WFePt2 (100) [I4/mmm], 7.5 Å slab
functional: DFT-PBEsol
density of states N(E) averaged over approximately EF ± 0.2 eV: 0.768 states/eV per atom
spin polarization around the Fermi energy: -30.15 %
maximum local spin moment: 2.601 μ_B

K4W2OCl10 [I4/mmm]
functional: DFT-r2SCAN
unit-cell edge length a: 7.044 angstrom
lattice parameter c: 17.82 angstrom
observed: a = 7.132, c = 17.648 Å (diffraction)

Ba2CaCu2ZnO6 (101) [P4/mmm], 11.0 Å slab
functional: DFT-r2SCAN
average nearest-neighbor distance: 2.026 angstrom
slab thickness between the outermost nuclei: 10.05 angstrom
min. internuclear distance: 1.719 angstrom

Y2HfP3 (100) [I4/mmm], 11.6 Å slab
functional: DFT-r2SCAN
average nearest-neighbor distance: 2.662 angstrom
slab thickness between the outermost nuclei: 9.936 angstrom
min. internuclear distance: 2.540 angstrom